Computed values

PBEsol predicts that a (130)-oriented surface of Be2Rh3Er [Imma] has a work function of 4.4 eV.
PBE0 predicts that orthorhombic calcium hafnate has a computed band gap of 6.9 eV.
strained cells' stresses (r2SCAN+rVV10) gives beta-lead(II) oxide [Pbcm] (temperature: 300, carriers: electrons, doping: 19) a longitudinal modulus, as AMSET was given it of 49 GPa.
r2SCAN+rVV10 predicts that the (310) surface of AlSi2C2N [Cmc21] has a surface energy of 2.6 J/m².
r2SCAN gives Ti8Ge3N6 [P-6m2] a volume of 12 Å³ per atom.
HSE06 predicts that AlSiS [R-3m] has a computed least direct gap of 2.14 eV, a density of 2.09 g/cm³ and an energy above competing phases of 3 meV/atom.
r2SCAN+rVV10 gives SnCuCsSe3 [C2/c] a bulk modulus of 28 GPa.
r2SCAN+rVV10 predicts that Be2Bi2SiO7 [P-42_1m] has a bulk modulus of 121 GPa.
r2SCAN+U predicts that molybdenum pentoxide [Pmmn] has a shear modulus of 46 GPa and a Young's modulus of 122 GPa.
r2SCAN predicts that Co23B6 [Fm-3m] has a volume of 10 Å³ per atom. Experimentally, it has a volume of 9.87 Å³/atom (diffraction).
r2SCAN gives SnAs2O5 [Pbcn] a volume of 14 Å³ per atom.
r2SCAN gives Sc7As3Se [P3m1] a formation energy of -1.1 eV per atom.
r2SCAN gives GaCuSi2P4 [I-42m] a volume of 18 Å³ per atom.
r2SCAN predicts that InZr3 [Pmma] has a volume of 22 Å³ per atom. Measurements on InZr3 (Pm-3m) find a volume of 22.18 Å³/atom (diffraction).
r2SCAN+D4 gives Lu4GeC2 [R-3m] a volume of 19 Å³ per atom.
the study of adsorption in HSE06+D4 (starting from r2SCAN's structures) predicts that a (410)-oriented surface of HfGe [P2_1/m] has an adsorption energy of H by HSE06+D4 of -0.38 eV, an adsorption energy of N by HSE06+D4 of -0.90 eV and an adsorption energy of H less that of N by HSE06+D4 of 0.52 eV.
r2SCAN+U gives quadruple perovskite strontium copper titanate a shear modulus of 125 GPa and a Young's modulus of 316 GPa.
r2SCAN predicts that a H interstitial (H(i)) in Ni2Zr3Sc3 [Cm] has a binding energy of one added H atom of 1.01 eV, a volume that one added H atom takes up of 3.0 Å³ and a change of the cell's net moment with one H atom added of 0.00 μB.
r2SCAN predicts that a (110)-oriented surface of clathrate-I Pt3Ba4Si20 has a surface energy of 0.9 J/m².
r2SCAN gives a H interstitial (H(i)) in Os3Ti2Si [Immm] a binding energy of one added H atom of -0.96 eV, a volume that one added H atom takes up of 3.0 Å³ and a change of the cell's net moment with one H atom added of 0.00 μB.
r2SCAN+rVV10 gives Bi3AuPd [Pm] a shear modulus of 13 GPa and a Young's modulus of 36 GPa.
r2SCAN+rVV10 predicts that PtNiTe4 [P2/m] has a volume of 24 Å³ per atom.
HSE06 gives CdGa2Se4 [C2221] a computed band gap of 2.1 eV. In the lab, CdGa2Se4 (I-4) shows a band gap of 2.43 eV.
r2SCAN predicts that bismuth oxide [P2_12_12] has a volume of 18 Å³ per atom. Measurements on Bi2O3 (P-421c) find a volume of 16.88 Å³/atom (diffraction).
HSE06 gives Li2Mg2Hg3Al2S9 [Cm] a computed band gap of 2.8 eV.
HSE06 predicts that alpha-AlF3 [R-3c] has a computed band gap of 10.5 eV. As measured, it has a band gap of 11.0 eV (approximate value).
r2SCAN predicts that SrTaO3 [I4/mcm] has a density of 8.04 g/cm³, an energy above competing phases of 73 meV/atom, a cohesive energy of 6.78 eV/atom and a states at Fermi level of 0.22 per eV per atom.
r2SCAN+rVV10 gives MgCu2GeSe4 [Pmn2_1] a formation energy of -0.6 eV per atom.
r2SCAN+rVV10, against HSE06's band edges predicts that a H interstitial (H(i)) in WAs2Te2 [P3m1] has a defect's donor level, below the conduction-band bottom of 0.29 eV, a defect's acceptor level, above the valence-band top of 0.82 eV, a defect's deepest level, from the nearer band edge of 0.29 eV and a formation energy of interstitial H⁺ at the valence-band top of 0.76 eV.
a learned potential, on a structure that the potential relaxed and DFT didn't gives Pd5Tc3 [P6_3/mmc] a volume by a learned potential, on a structure that it relaxed and DFT didn't of 14.33 Å³ per atom, a formation energy by a learned potential, on a structure that it relaxed and DFT didn't of 0.108 eV per atom and an energy above rivals by a learned potential, on a structure that it relaxed and DFT didn't of 191 meV per atom.
RPBE gives a (010)-oriented surface of InNi2Nd2 [Cmmm] an adsorption energy of H by RPBE of -0.54 eV, an adsorption energy of N by RPBE of -0.64 eV and an adsorption energy of H less that of N by RPBE of 0.10 eV.
HSE06+D3 predicts that CaLaPTe [R3m] has a volume of 28 Å³ per atom.